Formula  Symmetry  Case  measured  Theory  Remark  Result
Sc2O3  R-3c  -  Sc2O3 (Ia-3): shear modulus = 90.52 GPa (sonic resonance), Young's modulus = 241.24 GPa (ceramic, transparent, low porosity)  PBE  -  modulus of rigidity (Hill average) 81.81 GPa; isotropic Young's modulus in the Voigt–Reuss–Hill (VRH) scheme 212.2 GPa; elastic stiffness constant C11 307.8 GPa; elastic stiffness constant C12 146.5 GPa; elastic stiffness constant C13 107.6 GPa
TlGaSe2  I4/mcm  -  -  LDA  -  modulus of rigidity (Hill average) 18.80 GPa; isotropic Young's modulus in the Voigt–Reuss–Hill (VRH) scheme 48.58 GPa; elastic stiffness constant C11 57.92 GPa; elastic stiffness constant C12 24.55 GPa; elastic stiffness constant C13 23.60 GPa; elastic stiffness constant C33 101.0 GPa
Co1 Hf1 Ni1 Y1  Pmc2_1  -  -  SevenNet-0 (machine-learned potential)  -  modulus of rigidity (Hill average) 20.61 GPa; isotropic Young's modulus in the Voigt–Reuss–Hill (VRH) scheme 58.24 GPa
Al1 O6 Sc2 Y1  P-6m2  -  -  SevenNet-l3i5+D3(BJ) (machine-learned potential)  -  modulus of rigidity (Hill average) 52.76 GPa; isotropic Young's modulus in the Voigt–Reuss–Hill (VRH) scheme 143.1 GPa; elastic stiffness constant C11 249.5 GPa; elastic stiffness constant C12 181.7 GPa; elastic stiffness constant C13 103.3 GPa; elastic stiffness constant C33 232.1 GPa
stannite copper zinc germanium sulfide  -  on the lattice of Cu2ZnSnS4  -  PET-MAD-S 1.6 (machine-learned potential)  -  modulus of rigidity (Hill average) 33.07 GPa; isotropic Young's modulus in the Voigt–Reuss–Hill (VRH) scheme 83.07 GPa; elastic stiffness constant C11 83.79 GPa; elastic stiffness constant C12 44.24 GPa; elastic stiffness constant C13 42.30 GPa; elastic stiffness constant C33 85.13 GPa
niobium iron antimonide  F-43m  -  -  r2SCAN  -  modulus of rigidity (Hill average) 88.95 GPa; isotropic Young's modulus in the Voigt–Reuss–Hill (VRH) scheme 229.1 GPa; elastic stiffness constant C11 342.6 GPa; elastic stiffness constant C12 98.68 GPa; elastic stiffness constant C44 71.86 GPa
Fe6 Ni1 Pt1  P-6m2  -  -  EAM (force field)  -  modulus of rigidity (Hill average) 33.91 GPa; isotropic Young's modulus in the Voigt–Reuss–Hill (VRH) scheme 94.24 GPa; elastic stiffness constant C11 185.7 GPa; elastic stiffness constant C12 152.5 GPa; elastic stiffness constant C13 84.81 GPa; elastic stiffness constant C33 266.5 GPa
tungsten triselenide  P-1  -  -  PBEsol  -  modulus of rigidity (Hill average) 31.74 GPa; isotropic Young's modulus in the Voigt–Reuss–Hill (VRH) scheme 81.30 GPa; VRH Poisson's ratio 0.281; isotropic aggregate V_P 3.645 km s⁻¹; isotropic aggregate V_S 2.012 km s⁻¹; Debye temperature Θ_D from the average sound velocity 237.2 K
Ag1 Al2 Ni2  R-3m  -  -  PET-OMat-S (machine-learned potential)  -  modulus of rigidity (Hill average) 45.56 GPa; isotropic Young's modulus in the Voigt–Reuss–Hill (VRH) scheme 121.7 GPa; elastic stiffness constant C11 176.0 GPa; elastic stiffness constant C12 110.0 GPa; elastic stiffness constant C13 75.95 GPa; elastic stiffness constant C33 234.0 GPa
SrAlGeH  P3m1  -  -  PET-OMAD-S (machine-learned potential)  -  modulus of rigidity (Hill average) 38.20 GPa; isotropic Young's modulus in the Voigt–Reuss–Hill (VRH) scheme 91.48 GPa; elastic stiffness constant C11 131.3 GPa; elastic stiffness constant C12 39.77 GPa; elastic stiffness constant C13 23.06 GPa; elastic stiffness constant C33 59.17 GPa
ordered Si0.5Ge0.125Sn0.375  P2  -  -  GFN1-xTB (tight binding)  -  modulus of rigidity (Hill average) 22.39 GPa; isotropic Young's modulus in the Voigt–Reuss–Hill (VRH) scheme 60.62 GPa; VRH Poisson's ratio 0.354; empirical-model Hv 3.381 GPa; isotropic aggregate V_P 4.673 km s⁻¹; isotropic aggregate V_S 2.223 km s⁻¹
ordered Ba0.5Ca0.5SnO3  P4/mmm  -  -  rigid-ion Morse (force field)  -  modulus of rigidity (Hill average) 89.58 GPa; isotropic Young's modulus in the Voigt–Reuss–Hill (VRH) scheme 225.5 GPa; elastic stiffness constant C11 283.0 GPa; elastic stiffness constant C12 96.56 GPa; elastic stiffness constant C13 89.29 GPa; elastic stiffness constant C33 286.4 GPa
W4Se5Te3  Pm  -  -  PET-OMat-S+D3(BJ) (machine-learned potential)  -  modulus of rigidity (Hill average) 32.51 GPa; isotropic Young's modulus in the Voigt–Reuss–Hill (VRH) scheme 80.56 GPa; VRH Poisson's ratio 0.239
Ga4PAsSb2  P3m1  -  -  PBEsol  doubtful  modulus of rigidity (Hill average) 22.96 GPa; isotropic Young's modulus in the Voigt–Reuss–Hill (VRH) scheme 61.17 GPa; elastic stiffness constant C11 87.66 GPa; elastic stiffness constant C12 63.04 GPa; elastic stiffness constant C13 27.54 GPa; elastic stiffness constant C33 135.8 GPa
MnMoGe2  P21  -  -  MACE-MPA-0 (machine-learned potential)  -  modulus of rigidity (Hill average) 58.40 GPa; isotropic Young's modulus in the Voigt–Reuss–Hill (VRH) scheme 149.6 GPa
Ta4GeC3  P-43m  on the lattice of Ti4GeC3  -  PET-OMAD-S (machine-learned potential)  -  modulus of rigidity (Hill average) 20.69 GPa; isotropic Young's modulus in the Voigt–Reuss–Hill (VRH) scheme 60.29 GPa; elastic stiffness constant C11 318.8 GPa; elastic stiffness constant C12 193.7 GPa; elastic stiffness constant C44 7.64 GPa; VRH Poisson's ratio 0.457
indium sulfide  R-3m  on the lattice of Sb2S3  -  SevenNet-l3i5+D3(BJ) (machine-learned potential)  -  modulus of rigidity (Hill average) 14.55 GPa; isotropic Young's modulus in the Voigt–Reuss–Hill (VRH) scheme 37.64 GPa; elastic stiffness constant C11 84.96 GPa; elastic stiffness constant C12 40.64 GPa; elastic stiffness constant C13 10.62 GPa; elastic stiffness constant C33 29.84 GPa
LiCuCl2  Pmn21  -  -  PET-OMAD-S (machine-learned potential)  -  modulus of rigidity (Hill average) 7.69 GPa; isotropic Young's modulus in the Voigt–Reuss–Hill (VRH) scheme 21.60 GPa
Cd2 F6 Sr1  P-3m1  -  -  SevenNet-l3i5 (machine-learned potential)  -  modulus of rigidity (Hill average) 26.49 GPa; isotropic Young's modulus in the Voigt–Reuss–Hill (VRH) scheme 72.00 GPa; elastic stiffness constant C11 114.4 GPa; elastic stiffness constant C12 65.86 GPa; elastic stiffness constant C13 71.11 GPa; elastic stiffness constant C33 122.1 GPa
rock-salt germanium telluride  -  -  GeTe (R3m): shear modulus = 23.4 GPa (ultrasonic pulse-echo time of flight), Young's modulus = 50.9 GPa (resonant ultrasound spectroscopy at room temperature)  PBE  -  modulus of rigidity (Hill average) 41.21 GPa; isotropic Young's modulus in the Voigt–Reuss–Hill (VRH) scheme 96.20 GPa; elastic stiffness constant C11 145.0 GPa; elastic stiffness constant C12 -0.20 GPa; elastic stiffness constant C44 27.66 GPa
HfCoNiSi2  Cccm  -  -  MACE-MPA-0 (machine-learned potential)  -  modulus of rigidity (Hill average) 86.79 GPa; isotropic Young's modulus in the Voigt–Reuss–Hill (VRH) scheme 223.0 GPa
Al2 O6 Pb1 Zr1  P4/mmm  -  -  MACE-MPA-0 (machine-learned potential)  -  modulus of rigidity (Hill average) 111.2 GPa; isotropic Young's modulus in the Voigt–Reuss–Hill (VRH) scheme 274.1 GPa; elastic stiffness constant C11 297.2 GPa; elastic stiffness constant C12 133.1 GPa; elastic stiffness constant C13 103.2 GPa; elastic stiffness constant C33 270.8 GPa
RuFeS4  P2/m  -  -  WC  -  modulus of rigidity (Hill average) 122.6 GPa; isotropic Young's modulus in the Voigt–Reuss–Hill (VRH) scheme 297.8 GPa; VRH Poisson's ratio 0.215; isotropic aggregate V_P 7.810 km s⁻¹; isotropic aggregate V_S 4.707 km s⁻¹
R8 silicon  -  -  Si (Fd-3m): shear modulus = 66.6 GPa (isotropic aggregate from single-crystal elastic constants); Si (phase not stated): Young's modulus = 164 GPa (polycrystal, indentation modulus, as-grown fluidized-bed granules, nanoindentation)  PET-OMAD-S (machine-learned potential)  -  modulus of rigidity (Hill average) 40.96 GPa; isotropic Young's modulus in the Voigt–Reuss–Hill (VRH) scheme 105.4 GPa; elastic stiffness constant C11 157.2 GPa; elastic stiffness constant C12 56.09 GPa; elastic stiffness constant C13 37.38 GPa; elastic stiffness constant C33 166.0 GPa